{"formula": "MgLu₂TiO₆(112̄0) slab", "sg": "R3̄, rhombohedral", "case": "5.4 Å thick film", "xc": "hybrid DFT (HSE06)", "ionisation energy [eV]": 7.2}
{"formula": "La2OSe2", "sg": "Cmc21", "case": "(100) surface, 6.2 Å film", "xc": "hybrid DFT (HSE06)", "ionisation energy [eV]": 4.8}
{"formula": "Sc₂S₂BrI", "sg": "Pmm2, orthorhombic", "case": "free-standing 2D crystal, 2 monolayers", "xc": "rVV10", "remark": "doubtful", "ionisation energy [eV]": 6.1}
{"formula": "CaF2", "sg": "Fm-3m", "case": "(311) surface, 4.9 Å film", "measured": "CaF2 (Fm-3m): ionisation energy = 11.96 eV (printed as work function, counted from valence band top)", "xc": "DFT (r2SCAN)", "ionisation energy [eV]": 6.9}
{"formula": "LiOsF₆(101̄0) slab", "sg": "R3̄, rhombohedral", "case": "4.6 Å thick film", "xc": "DFT (r2SCAN)", "ionisation energy [eV]": 8.0}
{"formula": "BeZnS₂(1 0 0) slab", "sg": "Pna2₁, orthorhombic", "case": "6.2 Å thick film", "xc": "DFT (LDA)", "ionisation energy [eV]": 6.5}
{"formula": "RbAgO₂(1 0 0) slab", "sg": "C2/c, monoclinic", "case": "16.3 Å thick film", "xc": "MS-B86bl", "ionisation energy [eV]": 4.9}
{"formula": "Mo₂SeS₃", "sg": "Pm, monoclinic", "case": "free-standing 2D crystal, 3 monolayers", "xc": "rev-vdW-DF2", "remark": "doubtful", "ionisation energy [eV]": 5.9}
{"formula": "TlGeI₃(0 1 0) slab", "sg": "Pnma, orthorhombic", "case": "4.3 Å thick film", "xc": "DFT-PBEsol", "ionisation energy [eV]": 5.8}
{"formula": "orthorhombic germanium monosulfide", "case": "free-standing 2D crystal, 4 monolayers", "measured": "GeS (orthorhombic layered, Pnma): ionisation energy = 5.74 eV (XPS)", "xc": "DFT (LDA)", "ionisation energy [eV]": 5.0}
{"formula": "Ca₄N₂BrI(112̄0) slab", "sg": "R3̄m, rhombohedral", "case": "3.7 Å thick film", "xc": "rev-vdW-DF2", "ionisation energy [eV]": 3.5}
{"formula": "Sc₂SbS(112̄0) slab", "sg": "R3m, rhombohedral", "case": "7.4 Å thick film", "xc": "hybrid DFT (HSE06)", "ionisation energy [eV]": 3.9}
{"formula": "MgHg₂S₃(0 1 0) slab", "sg": "Imm2, orthorhombic", "case": "12.3 Å thick film", "xc": "DFT (LDA)", "ionisation energy [eV]": 6.1}
{"formula": "PdSeICl", "sg": "P1̄, triclinic", "case": "free-standing 2D crystal, number of layers: 1", "xc": "SCAN+rVV10", "ionisation energy [eV]": 6.1}
{"formula": "InSiTe₃", "case": "neutral tellurium-site vacancy (V_{Te}) in a sheet, 30-atom host supercell", "xc": "vdW-DF3-opt2", "remark": "doubtful", "ionisation energy [eV]": 5.5}
{"formula": "KInSbH(112̄0) slab", "sg": "R3m, rhombohedral", "case": "11.3 Å thick film", "xc": "DFT (LDA)", "ionisation energy [eV]": 4.0}
{"formula": "GaAlN₂(0 1 0) slab", "sg": "Cm, monoclinic", "case": "6.3 Å thick film", "xc": "rev-vdW-DF2", "ionisation energy [eV]": 6.0}
{"formula": "CsVI₃(101̄0) slab", "sg": "P6₃/mmc, hexagonal", "case": "13.8 Å thick film", "xc": "DFT (r2SCAN)", "remark": "not the ground state", "ionisation energy [eV]": 3.9}
{"formula": "InAlSb₂(1 0 0) slab", "sg": "P4̄m2, tetragonal", "case": "20.2 Å thick film", "xc": "DFT-PBEsol", "ionisation energy [eV]": 4.6}
{"formula": "Pb₄Se₃Te(1 0 0) slab", "sg": "Imm2, orthorhombic", "case": "12.4 Å thick film", "xc": "HISS+SOC", "ionisation energy [eV]": 4.7}
{"formula": "AlSb", "sg": "P42/mnm", "case": "(001) surface, 10.9 Å film", "measured": "AlSb (F-43m): ionisation energy = 5.2 eV", "xc": "DFT (r2SCAN)", "ionisation energy [eV]": 5.0}
{"formula": "ZrBrCl", "case": "selenium-on-chlorine substitution (Se_{Cl}) in a sheet, 25% Se doping", "xc": "DFT (r2SCAN)", "remark": "doubtful", "ionisation energy [eV]": 4.9}
{"formula": "SnGe₂(0 0 1) slab", "sg": "C2/m, monoclinic", "case": "8.2 Å film with H-terminated surfaces", "xc": "DFT (r2SCAN)", "ionisation energy [eV]": 4.4}
{"formula": "SnGe₂Se₂Te(1 1 0) slab", "sg": "Cmc2₁, orthorhombic", "case": "5.7 Å thick film", "xc": "hybrid DFT (HSE06)", "ionisation energy [eV]": 4.7}